Calculated properties

Calculations on Ti₂RhGa₈ in P4/mmm with r2SCAN meta-GGA yield a net magnetic moment μ of 0.00 μB/atom.

With r2SCAN meta-GGA, we obtain for ScHfCo₂ in Fm3̄m a ρ_calc of 9.08 g/cm³, an energy above the convex hull of competing phases of 7 meV atom⁻¹, an atomisation energy per atom of 5.34 eV/atom and a density of states at the Fermi energy of 0.36 per eV per atom.

Calculations on Zn₃Be₂Se₅(001) surface in C2 with DD-RSH-CAM, with the vacuum from r2SCAN yield an ionization energy (IE) calculated with the DD-RSH-CAM hybrid functional of 7.17 eV and an electron affinity (EA) from the DD-RSH-CAM hybrid functional of 3.28 eV.

Calculations on scheelite-type NaBiW₂O₈ in I4̄ with HSE06 hybrid DFT yield a computed lowest direct bandgap of 4.70 eV. In the lab, NaBiW2O8 (alloy, I41/a) shows a band gap of 3.6 eV (10 K, optical transmission).

With GGA-PBE, we obtain for PtNbS2 in P-6m2 a V/N of 17.6 A^3/atom.

Calculations on Ba₂OBr₂ in Ibam with r2SCAN meta-GGA yield an enthalpy of formation of -2.73 eV/atom.

Calculations on UPt₃ in Pm3̄m with r2SCAN meta-GGA yield a max. atomic moment of 2.00 Bohr magnetons, a spontaneous magnetization of 0.35 T, a spin polarization ratio at the Fermi energy (absolute value) of 93 % and a ferromagnetic stabilization energy relative to the lowest competing magnetic order of 17 meV per magnetic atom. In experiments on UPt3 (P63/mmc), the ordered moment is 0.02 μB (for U, neutron diffraction).

Calculations on ZrNb₂B₆ in P6/mmm with r2SCAN meta-GGA yield a net magnetic moment μ of 0.00 μB/atom.

With r2SCAN meta-GGA, we obtain for Mg₂OsH₆ in P3̄m1 a computed band gap Eg of 3.27 eV.

Calculations on LaCoSi₂(100) surface in Cmcm with r2SCAN meta-GGA yield an E_vac − EF of 3.86 eV.

Calculations on Rb3BrCl2 in P4/mmm with GGA-PBEsol yield a temperature derivative of the energy gap near 300 K at constant lattice parameters of -1.594 meV/K, an electronic part of the relative permittivity from the PBEsol functional of 2.8, a PBEsol static relative permittivity εr of 8.0 and a PBEsol mean polar optical phonon energy of 19 meV.

With GGA-PBE, we obtain for LaAuGe in P6₃mc a net magnetic moment μ of 0.00 μB/atom.

Calculations on Si: silicon with 1 C and 2 In added, and 2 Si removed, structure 56371b with r2SCAN meta-GGA yield an energy change from the start of -0.52 eV.

Calculations on CaMg₂Sb₂ in P3̄m1 with r2SCAN+rVV10 yield a ρ_calc of 3.93 g/cm³, an energy above the convex hull of competing phases of -102 meV atom⁻¹ and an atomisation energy per atom of 3.16 eV/atom. In the lab, it shows a density of 3.95 g/cm³ (Al2CaSi2 type, direct density measurement).

Calculations on the (011) surface of RhAs in Pnma with RPBE yield a H adsorption energy (RPBE) of 0.20 eV, a CH₃ adsorption energy using the revised PBE functional of Hammer, Hansen and Nørskov of 0.84 eV and a RPBE adsorption energy of H relative to that of CH₃ of -0.64 eV.

With r2SCAN+rVV10, we obtain for CeAsH(101̄1) surface in P6₃/mmc a surface energy of 1.33 J/m².